Computed values

Li2SrSiO4 (P3121) was studied in DFT (r2SCAN), where its lattice thermal conductivity along the most conductive direction at 300 K (BTE, r2SCAN) equals 3.90 W/m-K.
Within DFT (r2SCAN), a MgZnO2(120) slab (Pmc21) is found to have a surface energy σ of 1.32 J m-2.
Within DFT (r2SCAN), Sc10As3Te3 (P-62m) is found to have a maximum on-site magnetic moment of 0.24 μB, a net magnetization of 0.00 T, a magnitude of the spin polarisation P at the Fermi energy of 0.00 % and a FM stabilisation energy against the most favourable competing order of -4 meV per magnetic atom.
Within perturbation theory (r2SCAN), Cu2ZnSiTe2Se2 (Fmm2) is found to have a high-frequency dielectric constant ε∞ used in the AMSET calculation of 9.9.
Within DFT (r2SCAN), Bi2CoO6 (P321) is found to have an enthalpy of formation of -1.08 eV atom⁻¹.
ThNCl (P4/nmm) was studied in G0W0 from r2SCAN (with r2SCAN's spin-orbit coupling added), where its calculated minimum direct band gap (G0W0+SOC) equals 4.56 eV and its calculated difference between the direct and fundamental band gaps (G0W0+SOC) equals 0.40 eV.
Within DFT (r2SCAN), a Sc8CN3(01-12) slab (R-3m) is found to have a surface energy σ of 1.30 J m-2.
Within strained cells' stresses (r2SCAN), PbZrO4 (I41/a) is found to have a longitudinal elastic modulus (AMSET input) of 228 GPa.
Within r2SCAN+U, with HSE06's ε∞, orthorhombic FeGaO3 is found to have a largest squared coupling factor of the longitudinal thickness mode of 1.0 %, a highest longitudinal piezoelectric g constant of 26.2 mV m/N, a (e31,f²/ε)_max of 3.5 GPa and a maximum thickness-shear electromechanical coupling coefficient k² of 1.5 %.
Within r2SCAN+rVV10, the (11-20) surface of In3AsSe3 (R3m) is found to have an ionization energy of 4.85 eV.
The (201) surface of CoGa (P21) was studied in DFT (r2SCAN), where its work function Φ equals 4.52 eV.
CsTeSe3 (P21/c) was studied in AMSET without the carriers' screening of phonons (r2SCAN's bands fitted to HSE06's, with spin-orbit coupling), where its p-type carrier mobility at 300 K computed with AMSET equals 39 cm²/Vs, its (S²σ)_max for hole doping (AMSET, T = 300 K) equals 3.9 μW/(cm K²), its Seebeck coefficient calculated with AMSET at 300 K and a hole concentration of 10¹⁹ cm⁻³ equals 239 uV/K, its ZT_max (p-type, T = 300 K, κph assumed) equals 0.10, its second-best-axis μp at 300 K computed with AMSET equals 45 cm²/Vs and its Fröhlich scattering rate for holes in the pristine material at 300 K equals 103.3 per ps.
K2MgGeTe4 (I-42m) was studied in r2SCAN+rVV10 with independent particles and G0W0's gap, where absorption reaches 1 per μm (remark: by direct transitions alone, 0.79 eV above the indirect gap), where its E(α = 1 μm⁻¹) equals 2.66 eV.
Sc2Co3Si (P63/mmc) was studied in DFT (r2SCAN), where its ratio of the two largest principal plasma energies (smaller/larger) equals 0.51, its flat-surface absorptance averaged over the solar spectrum equals 41 %, its daylight transmittance at a film thickness of 10 nm equals 21 %, its −Re(ε)/Im(ε) at a wavelength of 633 nm equals 0.05, its R(633 nm) equals 59 % and its absolute reflectance anisotropy between polarizations at 633 nm equals 4 points.
cubic spinel CdIn2O4 was studied in DFT (r2SCAN), where its atomic volume equals 13.9 Å³/atom. Experimentally, it has a volume of 13.75 Å³/atom (diffraction).
TmTa2B6 (P6/mmm) was studied in DFT (r2SCAN), where its atomic volume equals 9.7 Å³/atom.
TaNb3In2C2 (P3m1) was studied in DFT (r2SCAN), where its enthalpy of formation equals -0.51 eV atom⁻¹.
In3S2 (R-3m) was studied in r2SCAN+rVV10, where its enthalpy of formation equals -0.50 eV atom⁻¹.
Within hybrid DFT (HSE06), Sb4Se3 (Pnma) is found to have a calculated direct band gap of 1.86 eV.
Within HSE06+D3, AlS (P63/mmc) is found to have an atomic volume of 20.9 Å³/atom.
a baddeleyite-type NbON(100) slab was studied in r2SCAN+rVV10, where its surface energy σ equals 1.59 J m-2.
SrTi(BO3)2 (R-3) was studied in r2SCAN+rVV10, where its atomic volume equals 11.1 Å³/atom.
Within DFT (r2SCAN), a Cd4OSe3(221) slab (P-43m) is found to have a surface energy σ of 0.43 J m-2.
Li2NiF4 (Imma) was studied in r2SCAN+U (remark: without scattering by spins), where its lattice thermal conductivity along the a axis at 300 K from the Boltzmann transport equation with r2SCAN+U equals 5.13 W/m-K, its b-axis κL at 300 K from the phonon BTE with r2SCAN+U equals 9.74 W/m-K, its lattice thermal conductivity along the c axis at 300 K (BTE, r2SCAN+U) equals 5.68 W/m-K, its largest principal value of the r2SCAN+U BTE lattice thermal conductivity tensor at 300 K equals 9.74 W/m-K and its directionally averaged isotopically pure lattice thermal conductivity κ_lat at 300 K from the Boltzmann transport equation with r²SCAN+U equals 6.90 W/m-K.
Within hybrid DFT (HSE06), InAsTe3 (P21/m) is found to have a calculated direct band gap of 0.25 eV, a calculated Eg (with SOC) of 0.25 eV, a calculated density of 4.34 g/cc and an E_compound − E_competing phases of 100 meV/atom.
Within strained cells' stresses (r2SCAN), perovskite LaWN3 is found to have a longitudinal elastic modulus (AMSET input) of 258 GPa.
Ba4GaO (P21/m) was studied in DFT (r2SCAN), where its ratio of the two largest principal plasma energies (smaller/larger) equals 0.89, its flat-surface absorptance averaged over the solar spectrum equals 55 %, its daylight transmittance at a film thickness of 10 nm equals 46 %, its −Re(ε)/Im(ε) at a wavelength of 633 nm equals 0.08, its R(633 nm) equals 45 % and its absolute reflectance anisotropy between polarizations at 633 nm equals 18 points.
Within DFT (r2SCAN), LaTl2In (P4/mmm) is found to have an atomic volume of 28.3 Å³/atom.
Within r2SCAN+rVV10, In3S (R-3m) is found to have a magnetization M of 0.00 μB per atom.
Within an optimally tuned hybrid with spin-orbit coupling, Bi3SbO7 (P-1) is found to have a calculated VBM–CBM gap of 3.61 eV. When Bi3SbO7 (P-1) is measured, the band gap is 2.71 eV (powder, UV-vis diffuse reflectance).
Within DFT (PBEsol), Sc3CrC3 (Cmcm) is found to have an enthalpy of formation of -0.47 eV atom⁻¹.
W5N6 (P63/mcm) was studied in hybrid DFT (HSE06), where its calculated density equals 14.60 g/cc and its E_compound − E_competing phases equals -1 meV/atom.